Simulation summary

Task: estimate the GFN1-xTB (tight binding) result for orthorhombic ordered Si0.5Ge0.5 (#51) (-3% isotropic strain within the (010) plane) (remark: without LO-TO splitting).
Answer: maximum zone-center phonon frequency (no LO-TO splitting) 474 cm^-1
In the lab, Si0.5Ge0.5 (diamond-type random alloy, Fd-3m) shows a highest zone-centre phonon of 490 cm⁻¹ (film, 300 K, Raman scattering).

Q: What does PW91 give for cubic Cd2TiSiO6 (#225) (remark: doubtful)?
A: The hole effective mass (harmonic mean over directions) is 1.473 m0.

Q: What does PW91 give for hexagonal LiMgPt4 (#174) (+3.6% isotropic strain within the (0001) plane)?
A: The DOS near E_F (about ±0.2 eV) is 0.552 states/eV per atom, the total energy per atom referenced to zero strain is 33.91 meV/atom and the average in-plane stress (tensile positive) is 8.989 GPa.

Task: estimate the DFT (PBE) result for tetragonal ordered Hf0.5Zr0.5N (#123) (-1.5% [110] uniaxial strain, lateral dimensions fixed).
Answer: DOS near E_F (about ±0.2 eV) 0.315 states/eV per atom, avg. Fermi velocity v_F 9.886 10⁵ m/s, total energy per atom referenced to zero strain 5.146 meV/atom and uniaxial stress (tension positive) -9.040 GPa

Task: estimate the DFT (PBEsol) result for PtNi3Si4 (R3) (-4.5% biaxial strain in the (0001) plane, other dimensions held).
Answer: DOS near E_F (about ±0.2 eV) 0.362 states/eV per atom, total energy per atom referenced to zero strain 74.06 meV/atom and average in-plane stress (tensile positive) -24.14 GPa

Task: estimate the PBEsol0 result for monoclinic ordered Sc0.75In0.25N (#12) (ordered, space group C2/m, 46% unlike pairs) (remark: doubtful: it includes the strain energy of another functional's geometry).
Answer: ΔE relative to the C2/m ordered structure (42% unlike pairs) 7.420 meV/atom

Q: What does HSE06 hybrid DFT give for tetragonal AgAlTe2 (#122)?
A: The calculated E_g (direct) is 1.994 eV.
When it is measured, the band gap is 2.27 eV (chalcopyrite, 300 K).

Q: What does DFT (PBEsol) give for rhombohedral NiPd (#166) (under an applied pressure of 3 GPa)?
A: The V/N is 12.6 Å³/atom.